K2Ni3S4 (Fddd): theory against experiment

Volume
- calculated, CHGNet 0.3.0 (machine-learned potential): 21.27 Å³/atom
- calculated, r2SCAN+rVV10: 20.18 Å³/atom
- calculated, PBEsol: 20.08 Å³/atom
- calculated, r2SCAN: 20.83 Å³/atom
- calculated, PBE: 21.69 Å³/atom
- expt.: 20.80 Å³/atom (diffraction)